Computed values

According to DFT-PBEsol, TiSn2SiO8 (space group P3m1) (at 3 GPa) has an average volume per atom of 23.6 A^3/atom.

At the PET-MAD-S 1.6 (machine-learned potential) level, Cs2SnGeI6 (space group P4/mmm) shows a c44 of 6.47 GPa, a ν (Hill average) of 0.264, a longitudinal acoustic velocity (polycrystalline average) of 2.555 km/s, a S-wave velocity of the polycrystalline material of 1.447 km/s and a Debye temperature derived from elastic moduli of 134.6 K.

According to DFT-PBE, ordered Ga0.25Al0.75P0.75As0.25 (space group Cm, monoclinic) (biaxial ε∥ = -1%, (001) plane) has a CBM effective mass of 0.34 m_e.

At the Stillinger-Weber (force field) level, ordered HgS0.25Se0.25Te0.5 (space group P3m1, trigonal) shows a c44 of 15.25 GPa, a ν (Hill average) of 0.350, a longitudinal acoustic velocity (polycrystalline average) of 2.947 km/s, a S-wave velocity of the polycrystalline material of 1.416 km/s and a Debye temperature derived from elastic moduli of 152.7 K.

According to DFT-PBE, RuCo2Si6 (space group P-3m1, trigonal) has an electronic DOS in a window of about ±0.2 eV centered on the Fermi energy of 0.350 states/eV per atom.

At the SevenNet-0 (machine-learned potential) level, YTaO4 (space group Cmmm) shows a frequency of the lowest Γ-point optical mode (negative values denote imaginary frequencies) of -51.09 cm⁻¹.

According to MACE-MPA-0 (machine-learned potential), IrCo2NiAl4 (space group Pmmm, orthorhombic) (biaxial ε∥ = -2.25%, (001) plane) has an average volume per atom of 12.1 A^3/atom.

According to GLLB-SC, GeSi5 (space group Pmma, orthorhombic) (-1.6% [010] uniaxial strain) has a calculated minimum direct band gap of 0.882 eV.

According to r²SCAN+rVV10, ordered SrTi0.5Zr0.5O3 (space group P4/mmm, tetragonal) (remark: doubtful) has a hole effective mass mh* harmonically averaged over directions of 1.312 m_e.

At the DFT-r2SCAN level, MoSb (space group P-6m2, hexagonal) (remark: without LO-TO splitting) shows a highest phonon wavenumber at q = 0 (without LO–TO splitting) of 249 cm⁻¹.

According to DFT-HSE06, titanium dioxide-II has a calculated bandgap energy of 4.06 eV. In experiments on TiO2 (Pbcn), the band gap is 3.18 eV (powder, nanostructure, valence-loss EELS and UV-VIS diffuse reflectance).

According to PET-OMAD-S (machine-learned potential), SnSi5 (space group Imm2, orthorhombic) (biaxial ε∥ = -3%, (001) plane) has a strain energy Es of 15.31 meV atom⁻¹ and a mean in-plane stress σ∥ (positive = tensile) of -3.861 GPa.